First-principles data

1. VMnRuSi (space group F-43m): r²SCAN volume 12 Å³ per atom
2. sodium scandium titanium oxide NaScTi2O6 (space group #146): PBE0 volume 13 Å³ per atom
3. 3C-silicon carbide (space group #216): HSE volume 10 Å³ per atom; vs measured: volume 10.35 Å³/atom (diffraction)
4. ordered SnTe0.25Se1.75 (space group #160): r²SCAN volume 28 Å³ per atom
5. aluminum hafnium sulfide AlHf4S8 (space group #216): r²SCAN+rVV10 volume 21 Å³ per atom
6. barium germanate (space group #185): HSE volume 14 Å³ per atom
7. magnesium ruthenium aluminum boride Mg3Ru3Al2B16 (space group #189): r²SCAN+rVV10 volume 9 Å³ per atom
8. beryllium silicon nitride (space group #26): HSE volume 8 Å³ per atom; vs measured: BeSiN2 (Pna21): volume 8.36 Å³/atom (diffraction)
9. orthorhombic CaVO3 (space group #62): r²SCAN volume 11 Å³ per atom
10. Mg3BiN (space group P63/mmc): r²SCAN+rVV10 volume 19 Å³ per atom
11. stannite Cu2CdSiTe4 (space group I-42m): r²SCAN+rVV10 volume 28 Å³ per atom
12. ordered K1.5Na1.5Ni2O4 (space group #1): r²SCAN+U volume 15 Å³ per atom
13. Hf2Zr5NbN8 (space group Immm): r²SCAN volume 12 Å³ per atom
14. CrGe2 (space group I4/mmm), no spin: r²SCAN volume 14 Å³ per atom
15. lead yttrium manganese telluride PbY3Mn4Te20 (space group #25): r²SCAN+rVV10 volume 32 Å³ per atom
16. platinum zirconium selenide PtZr2Se6 (space group #162): r²SCAN+rVV10 volume 25 Å³ per atom